First-principles data

Crystal; Symmetry; System; experimental value; Theory; Remark; Result
tetragonal BaSr2Sn3O9; P4/mmm; ε = +2.4% along [110], all other strain components zero; -; PET-OMAD-S (machine-learned potential); -; "E_strain 6.293 meV per atom; uniaxial stress (+ tensile, − compressive) 6.031 GPa"
orthorhombic Ta2WMo2; Fmmm; +0.8% [001] uniaxial strain; -; PET-OMAD-S (machine-learned potential); -; V/N 16.3 Å^3/atom
ZrTiSn2Se8; -; sheet, on the lattice of ZrTiSn2S8; -; DFT (PBEsol); -; conduction band minimum below the vacuum level 5.14 eV
orthorhombic NbWB2; Amm2; -; -; DFT-LDA; -; calculated band gap 0.00 eV
HfSSe; -; sheet; -; DFT (PBEsol); -; lowest zone-centre optic mode frequency (negative when imaginary) 107.3 cm^-1
rhombohedral Y3AlO6; R3; (0001)-plane biaxial strain: -1.6%; -; CHGNet 0.3.0 (machine-learned potential); -; V/N 12.7 Å^3/atom
AuSbV2O7; C2; -; -; PET-MAD-S 1.6+D3(BJ) (machine-learned potential); -; V/N 14.3 Å^3/atom
A15 Nb3Al; Pm-3n; -; -; DFT (PBEsol); -; V/N 17.0 Å^3/atom
rhombohedral copper chromium disulfide (CuCrS2); R-3m; -1% [0001] uniaxial strain; -; DFT (PBEsol); -; magnetic moment 0.00 μB/atom
orthorhombic CdInGaTe4; P222; -; -; PBEsol+D3(BJ); -; "speed of sound (shear waves, polycrystal) 1.709 km/s; Debye temperature from elastic constants 180.3 K"
cubic ZrMg; Pm-3m; -; -; PET-OMAD-S (machine-learned potential); -; incompressibility 69 GPa
tetragonal Al2PBr; P4/mmm; -; -; DFT (PBEsol); -; "density 3.858 g/cm^3; mean distance to the closest neighbouring atom 2.846 Å; unit-cell edge length a 4.694 Å; unit cell dimension c 3.220 Å; mean Al-site bond distance (CN = 8) 2.846 Å"
orthorhombic KCuZrS3; Cmcm; (100)-plane biaxial strain: +2%; -; DFT (PBE); -; V/N 22.9 Å^3/atom
cubic sodium hydride (NaH); Fm-3m; -2.4% [001] uniaxial strain; unstrained NaH (Fm-3m): volume = 14.53 Å³/atom (diffraction); DFT (PBEsol); -; V/N 13.6 Å^3/atom
trigonal In2AlP3; P3m1; -; -; GFN1-xTB (tight binding); -; V/N 24.6 Å^3/atom
orthorhombic CoCuSi2; Pmc2_1; -; -; r2SCAN meta-GGA; doubtful: it includes the strain energy of another functional's geometry; E_form -0.16 eV per atom